* AlGa2Mn2 [Cmmm, No. 65]: DFT (PBE) volume 14 Å³/atom
* In4SSe2Te [P3m1, No. 156]: DFT-LDA volume 28 Å³/atom
* F4KNaNi [Fmm2, No. 42]: SevenNet-l3i5+D3(BJ) (machine-learned potential) volume 14 Å³/atom
* Zn2SSe [R3m]: Stillinger-Weber (force field) volume 21 Å³/atom
* Cd3Se2SnTe2 [C2/m, No. 12]: PET-OMAD-S (machine-learned potential) volume 26 Å³/atom
* Y4Bi2NbSbO14 [C2/m]: DFT (PBE) volume 14 Å³/atom
* tetragonal SrTiO3 [I4/mcm]: DFT (PBE) volume 12 Å³/atom; vs experiment: volume = 11.84 Å³/atom (diffraction)
* Bi2O7V2 [Fd-3m, No. 227]: PBE+U volume 13 Å³/atom
* C8HfSi7 [Pm, No. 6]: GFN1-xTB (tight binding) volume 12 Å³/atom
* C15 Laves phase BaPd2: DFT (PBEsol) volume 21 Å³/atom
* C2InNb [P6_3mc, No. 186], biaxially strained by -3% in the (0001) plane: DFT (PBEsol) volume 15 Å³/atom
* C4Ge2Si5Sn [P3m1, No. 156], under uniaxial strain of -0.5% in the [1-100] direction: PET-OMat-S (machine-learned potential) volume 15 Å³/atom
* SnSiO4 [Cmmm], -4.5% biaxial strain in the (100) plane: rigid-ion Morse (force field) volume 10 Å³/atom
* Ag2Mn2O7Si2 [Ama2, No. 40]: PBE+U volume 14 Å³/atom
* Mo3S6Te2W [Imm2, No. 44], biaxially strained by +3% in the (010) plane: r2SCAN+D3(BJ) volume 21 Å³/atom
* NiPdSi4 [R-3m, No. 166]: DFT (PBEsol) volume 14 Å³/atom